Simulation summary

| crystal | symmetry | case | functional | remark | result | lab value |
|---|---|---|---|---|---|---|
| tetragonal HfTaC2 | P4/mmm, No. 123 | B_C (next to 2 Hf and 4 Ta), on 1 of 16 sublattice sites | DFT-r2SCAN | - | substitution energy 0.30 eV | - |
| (11-20) rhombohedral Ca2NI surface | R-3m, No. 166 | film thickness 7.5 Å | HSE06@PBE | - | theoretical smallest direct gap 2.302 eV | - |
| (010) orthorhombic Ta2NbCN2 surface | Amm2, No. 38 | film thickness 18.3 Å | r2SCAN+rVV10 | - | work function 4.63 eV | - |
| monoclinic In4Se3S | Pm, No. 6 | - | DFT-PBEsol | - | volume 25.0 Å³ per atom | - |
| tetragonal CuBrI | P-4m2, No. 115 | Te_Br, on 1 of 8 sublattice sites | PBE+D3(BJ) | - | substitution energy 1.08 eV | - |
| (11-20) trigonal GePbCSn surface | P3m1, No. 156 | film thickness 6.1 Å | DFT-PBEsol | - | surface energy 0.06 J/m² | - |
| trigonal Cd3Hg2ZnTe6 | P3m1, No. 156 | - | PET-OMat-S (machine-learned potential) | - | bulk modulus 34 GPa | - |
| monoclinic CoGe | C2/m, No. 12 | - | MACE-MPA-0 (machine-learned potential) | - | volume 13.2 Å³ per atom | - |
| (010) orthorhombic WP2 surface | - | film thickness 5.6 Å | revPBE | - | density of states within about 0.2 eV of the Fermi level 0.768 states/eV per atom | - |
| monoclinic Ga6AsSb5 | Cm, No. 8 | Al_Ga (site 6 of 6), on 1 of 18 sublattice sites | DFT-PBE | doubtful: it includes the strain energy of another functional's geometry | substitution energy 0.01 eV | - |
| (010) monoclinic Al3PAsSb surface | Cm, No. 8 | film thickness 6.1 Å | HSE06@PBE | - | ionization potential 5.66 eV | - |
| BiSbI6 | P312 | sheet, 1 layer | PBE+D3(BJ) | - | formation energy -0.65 eV per atom | - |
| tetragonal ScGa2AlN4 | P-42m, No. 111 | Ge_Al, on 1 of 4 sublattice sites | SevenNet-l3i5 (machine-learned potential) | - | substitution energy 2.68 eV | - |
| trigonal WSSe | P-3m1, No. 164 | nanosheet, 3-layer stack | rev-vdW-DF2 | - | hole mass (harmonic mean over directions) 0.781 m_e | - |
| YAlSi | Cmcm | neutral Si vacancy, 36-atom cell, from the pure elements | DFT (LDA) | doubtful: it includes the strain energy of another functional's geometry | formation energy 1.74 eV | - |
| icosahedral boron arsenide (B6As) | - | (0001) surface plane, film thickness 7.9 Å | DFT-HSE06 | - | theoretical band gap 2.21 eV | bulk B6As (R-3m): band gap = 3.47 eV (0 K, photoluminescence at 8-294 K) |
| (100) orthorhombic NbVAsP surface | Imm2, No. 44 | film thickness 5.0 Å | DFT-PBE | - | density of states within about 0.2 eV of the Fermi level 0.731 states/eV per atom | - |
| fluorite-type CrH2 | - | Zr_Cr, on 1 of 8 sublattice sites | DFT-PBE | not the ground state | density of states within about 0.4 eV of the Fermi level 0.550 states/eV per atom; spin polarisation near the Fermi level 13.19 %; net spin moment of the cell 7.474 μB; largest spin moment on one atom 1.465 μB | - |
| (100) D022 TiAl3 surface | - | film thickness 3.8 Å | PET-OMAD-S (machine-learned potential) | - | surface energy 1.83 J/m² | - |
| (11-20) trigonal NbSi2C3 surface | P3m1, No. 156 | film thickness 7.9 Å | DFT-r2SCAN | - | work function 4.17 eV | - |
| orthorhombic InBAl2Sb4 | Pmm2, No. 25 | Va_Sb^{0} (next to 2 Al and 2 B), periodic cell with 32 atoms | DFT-PBEsol | - | mean outward shift of the defect site's first shell of neighbours 0.095 Å; largest shift of a host atom 0.665 Å | - |
| monoclinic TiNbAl6 | C2/m, No. 12 | In_Al (next to 8 Al, 1 Nb and 3 Ti), on 1 of 18 sublattice sites | r2SCAN+D3(BJ) | - | density of states within about 0.4 eV of the Fermi level 0.299 states/eV per atom | - |
| CdMnTe2 | Pmn21 | (100) surface, 9.2 Å film | DFT-PBE | not the ground state | net magnetic moment 1.25 μB per atom | - |
| trigonal Ca9SnGe2O3 | P-3m1, No. 164 | - | DFT-PBE | - | energy of mixing from Ca3SnO and Ca3GeO in the Pm-3m structure 2.757 meV/atom | - |